First-principles data

## Ti2SiGe (Pmmm)
GGA-PBEsol results
volume per atom: 15 Å³ per atom

## hcp elemental cadmium
GGA-PBEsol results
volume per atom: 21 Å³ per atom
expt.: volume 21.59 Å³/atom (diffraction)

## cubic perovskite MoO3Pb
GGA-PBE results
volume per atom: 13 Å³ per atom

## ordered Hf0.5Zr0.5O2 (R-3m)
PET-OMAD-S (machine-learned potential) results
volume per atom: 11 Å³ per atom

## BaO6PbSn2 (Amm2), +1.6% equibiaxial strain in (001)
PET-OMat-S (machine-learned potential) results
volume per atom: 15 Å³ per atom

## alpha-quartz silicon(IV) oxide, -4.5% equibiaxial strain in (0001)
PBEsol+D3(BJ) results
volume per atom: 11 Å³ per atom
expt.: unstrained SiO2 (P3221): volume 12.54 Å³/atom (diffraction)

## CoMnO6Sn2 (R3), -1.2% equibiaxial strain in (0001)
rigid-ion Morse (force field) results
volume per atom: 12 Å³ per atom

## ordered CdSe0.4Te0.6 (I-4m2)
r²SCAN+rVV10 results
volume per atom: 32 Å³ per atom

## BGa2In3N6 (P3m1)
GGA-PBE results
volume per atom: 13 Å³ per atom

## AgAlAu2 (P-6m2), at 0.5 gigapascals
PET-OMAD-S (machine-learned potential) results
volume per atom: 19 Å³ per atom

## ordered AlAs0.5Sb0.5 (R3m), -1.6% equibiaxial strain in (0001)
PBE+D3 results
volume per atom: 26 Å³ per atom

## Ga2In3N6Sc (C2/m)
MACE-MPA-0 (machine-learned potential) results
volume per atom: 12 Å³ per atom

## AlInO3 (P63/mmc)
GGA-PBEsol results
volume per atom: 11 Å³ per atom

## hexagonal close-packed elemental lithium
PW91 results
volume per atom: 20 Å³ per atom
expt.: volume 21.34 Å³/atom (78 K, diffraction)

## beta-NbRu
RPBE results
volume per atom: 16 Å³ per atom
expt.: volume 16.14 Å³/atom (diffraction)

## cubic dimagnesium germanide
GGA-PBEsol results
volume per atom: 21 Å³ per atom

## ZnSiO3 (Ibam)
r2SCAN meta-GGA results
volume per atom: 14 Å³ per atom
expt.: ZnSiO3 (C2/c): volume 11.05 Å³/atom (diffraction)

## ordered Sn0.125Si0.875 (Pmm2)
DFT-LDA results
volume per atom: 21 Å³ per atom

## RuNbN2 (P3m1), at 10 GPa
r2SCAN meta-GGA results
volume per atom: 12 Å³ per atom

## AlAs4In4N (Cm)
SevenNet-l3i5 (machine-learned potential) results
volume per atom: 24 Å³ per atom

## ordered Ba0.5Sr0.5TiO3 (Cm), +3% equibiaxial strain in (001)
GGA-PBE results
volume per atom: 13 Å³ per atom

## CoPd3Si4 (Pm), +1.2% equibiaxial strain in (001)
PET-MAD-S 1.6 (machine-learned potential) results
volume per atom: 14 Å³ per atom

## dihafnium sulfide (P63/mmc), at 8 gigapascals
GGA-PBE results
volume per atom: 18 Å³ per atom

## scandium(III) fluoride (Fm-3m)
DFT-LDA results
volume per atom: 9 Å³ per atom
expt.: ScF3 (Pm-3m): volume 16.15 Å³/atom (300 K, diffraction)

## ordered Ta0.125Nb0.875N (Fmm2)
MACE-MPA-0 (machine-learned potential) results
volume per atom: 11 Å³ per atom

## Ge9SiSn2 (Cm)
DFT-LDA results
volume per atom: 24 Å³ per atom

## fluorite-type Al2Cu (Fm-3m), -2% equibiaxial strain in (001)
PET-OMAD-S (machine-learned potential) results
volume per atom: 15 Å³ per atom
expt.: unstrained Al2Cu (I4/mcm): volume 14.96 Å³/atom (diffraction)

## S4SnZr (Cmmm)
PET-OMat-S (machine-learned potential) results
volume per atom: 24 Å³ per atom

## MgO4V2 (I41/amd), +0.5% equibiaxial strain in (001)
GGA-PBEsol results
volume per atom: 10 Å³ per atom
expt.: unstrained MgO4V2 (Fd-3m): volume 10.66 Å³/atom (diffraction)

## ordered Zr0.5Ti0.5Ir2 (F-43m), at 15 gigapascals
GGA-PBEsol results
volume per atom: 15 Å³ per atom

## Mg6S4SeTe (P3m1)
GGA-PBEsol results
volume per atom: 25 Å³ per atom

## Ta3Mo2CrN6 (C2/m)
PET-OMat-S (machine-learned potential) results
volume per atom: 10 Å³ per atom